Li$_2$SrNb$_2$O$_7$ in #63, -1.5% axial strain in the [010] direction
functional: GGA-PBEsol
lattice constant a: 18.05 Å
lattice constant b: 5.501 Å
lattice constant c: 5.602 Å
density: 4.768 g/cm³
mean distance to the nearest neighbour: 1.997 Å
shortest distance from Nb to its first shell of neighbours: 1.861 Å
experiment: Li2SrNb2O7 (Cmcm): a = 18.007, b = 5.598, c = 5.592 Å (diffraction, on the paper's own axes)

WMoSe$_2$Te$_2$ in #187, biaxial ε$_∥$ = -0.5%, (0001) plane
functional: r2SCAN+D3(BJ)
lattice constant a: 3.399 Å
lattice constant c: 13.59 Å
density: 8.465 g/cm³
mean distance to the nearest neighbour: 2.625 Å
shortest distance from W to its first shell of neighbours: 2.701 Å
longest distance from W to its first shell of neighbours: 2.701 Å

SnPt$_2$S$_6$ in #164, biaxial ε$_∥$ = +1%, (0001) plane
functional: PBE+D3(BJ)
lattice constant a: 3.637 Å
lattice constant c: 15.09 Å
density: 6.734 g/cm³
mean distance to the nearest neighbour: 2.462 Å
shortest distance from Sn to its first shell of neighbours: 2.574 Å
longest distance from Sn to its first shell of neighbours: 2.574 Å

PdCu$_5$ in #12
functional: GGA-PBE
lattice constant a: 13.38 Å
lattice constant b: 2.682 Å
lattice constant c: 4.477 Å
density: 9.231 g/cm³
mean distance to the nearest neighbour: 2.568 Å
β of the conventional cell: 108.2 °

LuVS$_4$ in #141, -1% axial strain in the [110] direction
functional: r²SCAN
lattice constant a: 8.779 Å
lattice constant c: 7.195 Å
density: 4.242 g/cm³
mean distance to the nearest neighbour: 2.234 Å
shortest distance from Lu to its first shell of neighbours: 2.758 Å
longest distance from Lu to its first shell of neighbours: 2.833 Å

AlB$_2$N$_3$ in #38, under an applied pressure of 1 GPa
functional: rev-vdW-DF2
lattice constant a: 6.172 Å
lattice constant b: 2.672 Å
lattice constant c: 14.38 Å
density: 2.539 g/cm³
mean distance to the nearest neighbour: 1.494 Å
shortest distance from Al to its first shell of neighbours: 1.725 Å

Ni$_4$W$_3$MoO$_{16}$ in #5
functional: PBE+U
lattice constant a: 9.325 Å
lattice constant b: 11.45 Å
lattice constant c: 5.013 Å
β of the conventional cell: 90.70 °

yttrium orthoaluminate in #155, biaxial ε$_∥$ = +2%, (0001) plane
functional: r²SCAN
lattice constant a: 5.455 Å
lattice constant c: 13.48 Å
density: 4.700 g/cm³
mean distance to the nearest neighbour: 2.020 Å
shortest distance from Y to its first shell of neighbours: 2.162 Å
longest distance from Y to its first shell of neighbours: 2.424 Å
experiment: unstrained YAlO3 (perovskite, Pnma): density = 5.37 g/cm³ (single crystal)